Task: estimate the BEEF-vdW result for TaB₂ (100) in I4₁/amd, #141 (t_film = 6.4 Å) (remark: doubtful: it includes the strain energy of another functional's geometry).
Answer: surface formation energy 2.60 J m⁻²

Q: What does PBEsol+D3(BJ) give for LuSeH in P-6m2?
A: The calculated bandgap energy is 1.12 eV.

Q: What does DFT (PBEsol) give for Co₂Pd₆Ni (100) in Fmmm, #69 (t_film = 7.6 Å)?
A: The mean nearest-neighbor separation is 2.500 angstrom, the distance between the top and bottom atomic planes of the slab is 5.750 angstrom and the minimum interatomic distance is 2.458 angstrom.

Task: estimate the r2SCAN meta-GGA result for a neutral Ru-on-Al antisite (next to 6 Al, 2 Cu and 6 Ru) in NbRu4CuAl4 in Amm2 (40-atom cell).
Answer: average nearest-neighbor outward relaxation at the defect site -0.008 angstrom and max. displacement of host atoms 0.115 angstrom

Q: What does HSE06 hybrid DFT give for Hg substituting for Cd in wurtzite-stannite Cu2CdGeS4 in Pmn21 (1 in 4)?
A: The calculated largest spacing between adjacent energy levels near the Fermi level is 1.527 eV and the calculated ε(lowest unoccupied) − ε(highest occupied) is 1.527 eV.
Experimentally, undoped Cu2CdGeS4 (orthorhombic wurtzite-like, Pmn21) has a band gap of 2.05 eV (quoted from earlier experiment).

Task: estimate the DFT (PBEsol) result for SnBiSe₃ in P2₁/m, #11.
Answer: elastic-constant Debye temperature TD 148.9 K

Q: What does OFR2 give for Ru2Co3Ni5 in P3m1?
A: The N(E) within ~0.4 eV of EF is 1.227 states/eV per atom, the spin polarization near EF is -39.26 % and the largest single-site spin moment (m_max) is 1.801 Bohr magnetons.

Task: estimate the r2SCAN meta-GGA result for Sn on the Ga site (site 2 of 3) in Ga₃AlAs₂Sb₂ in P1, #1 (1-in-12 replacement).
Answer: lattice parameter a 4.231 angstrom, b lattice parameter 7.306 angstrom, c lattice constant 7.292 angstrom, avg. dopant–NN distance (4 neighbors) 2.734 angstrom and volume change per atom 2.265 %

Task: estimate the DFT (PBEsol) result for TiMoSi (001) in Pnma, #62 (t_film = 4.0 Å).
Answer: N(E) within ~0.2 eV of EF 0.847 states/eV per atom

Task: estimate the HSE06 hybrid DFT result for TiNH in P4/nmm, #129.
Answer: calculated bandgap energy 0.00 eV

Task: estimate the rSCAN result for a neutral Al-on-Hf antisite in HfCoAl₅ in P4/mmm, #123 (supercell of 28 atoms).
Answer: N(E) within ~0.4 eV of EF 0.348 states/eV per atom

Task: estimate the vdW-DF-C09 result for Sb on the Ag site in Zr₂AgSe₄ in I4₁/amd, #141 (1-in-4 replacement) (remark: doubtful: it includes the strain energy of another functional's geometry).
Answer: ΔE_sub 1.99 eV

Task: estimate the PET-OMat-S (machine-learned potential) result for NbW3Mo2 in P4/mmm.
Answer: average volume per atom 16.3 Å3/atom

Q: What does PET-MAD-S 1.6 (machine-learned potential) give for Cd on the Al site (next to 11 Mo and 1 Nb) in NbMo₁₁Al₄ in Amm2, #38 (1-in-8 replacement)?
A: The ΔE_sub is 2.52 eV.

Task: estimate the PET-OMAD-S (machine-learned potential) result for S on the P site (site 3 of 7) in Ga₆Al₂NP₇ in R3m, #160 (1-in-21 replacement).
Answer: ΔE_sub -0.52 eV

Q: What does r2SCAN meta-GGA give for Lu on the Ca site in orthorhombic CaTiO₃ in Pnma, #62 (1-in-8 replacement)?
A: The ΔE_sub is -0.72 eV.

Task: estimate the r2SCAN meta-GGA result for ordered Al₀.₂₅Ga₀.₇₅O in C2, #5 (remark: doubtful).
Answer: directional harmonic mean hole mass ⟨1/mh*⟩⁻¹ 0.733 mₑ

Task: estimate the r2SCAN meta-GGA result for Cs₂NiBr₅ (100) in I4mm, #107 (t_film = 18.8 Å).
Answer: E_vac − E_CBM 5.75 eV

Q: What does BEEF-vdW give for TaCo₅Cu₂ in I4/mmm, #139 (remark: doubtful: the result may owe much to the strain of another method's geometry)?
A: The net spin moment is 0.71 μ_B/atom.

Task: estimate the HSE06 hybrid DFT result for the (0001) surface of Ir2Rh in P-3m1 (13.2 Å film) (remark: doubtful: it includes the strain energy of another functional's geometry).
Answer: surface formation energy 2.64 J m⁻²

Q: What does HSEsol give for a (0001) film of Mg2Sc3Pd4 (about 9 Å thick (on the ordered crystal's own axes), with Zr for the outermost Sc)?
A: The N(E) within ~0.2 eV of EF is 0.708 states/eV per atom.

Task: estimate the HISS result for Cu₂NiAsS₄ (100) in I4̄2m, #121 (t_film = 13.0 Å) (remark: doubtful: it includes the strain energy of another functional's geometry).
Answer: surface formation energy 0.28 J m⁻²

Task: estimate the r2SCAN+D3(BJ)-ATM result for P on the O site (next to 2 Ca and 3 In) in CaIn₂O₄ in Cmcm, #63 (1-in-16 replacement).
Answer: calculated largest spacing between adjacent energy levels near the Fermi level 0.361 eV and calculated ε(lowest unoccupied) − ε(highest occupied) 0.360 eV
In experiments on undoped CaIn2O4 (orthorhombic, Pnma), the band gap is 3.88 eV (powder, diffuse reflectance).

Task: estimate the BEEF-vdW result for YPtAg (010) in Cmcm, #63 (t_film = 4.8 Å).
Answer: N(E) within ~0.2 eV of EF 0.501 states/eV per atom